| compound | space group | system | measured | method | atomic volume [Å3/atom] |
|---|---|---|---|---|---|
| CsFeSe2 | Immm, no. 71 | NSP calculation | - | DFT-PBE | 31.3 |
| ordered Ge0.5Si0.5O2 | P321, no. 150 | - | - | DFT-PBEsol | 16.8 |
| Sn3Si | P3m1 | - | - | GFN1-xTB (tight binding) | 30.7 |
| SnS | P-6m2, no. 187 | - | SnS (Pnma): volume 24.31 Å³/atom (diffraction) | DFT-PBE | 24.9 |
| MgHgS2 | P-4m2 | - | - | PET-MAD-S 1.6+D3(BJ) (machine-learned potential) | 23.9 |
| LuAuSn | P63mc | at 3 GPa | LuAuSn (F-43m) at ambient pressure: volume 23.58 Å³/atom (diffraction) | DFT-PBEsol | 21.4 |
| Ta2Mo2Co11Ni | Amm2, no. 38 | biaxial ε∥ = -0.75%, (001) plane | - | DFT-PBEsol | 11.2 |
| cubic perovskite SrCoO3 | Pm-3m | -0.8% biaxial strain in the (001) plane | unstrained SrCoO3 (Pm-3m): volume 11.23 Å³/atom (diffraction) | DFT-PBE | 11.2 |
| SnC6 | P6/mmm, no. 191 | - | - | DFT-PBE | 17.2 |
| ordered Ga0.4Al0.6As0.6Sb0.4 | R3m, no. 160 | - | - | DFT-PBEsol | 25.2 |
| ordered WNbS0.5Se3.5 | P3m1, no. 156 | - | - | r2SCAN+D3(BJ) | 20.9 |
| Ag2PbGeO4 | P-3m1, no. 164 | 4 GPa | - | DFT (LDA) | 14.0 |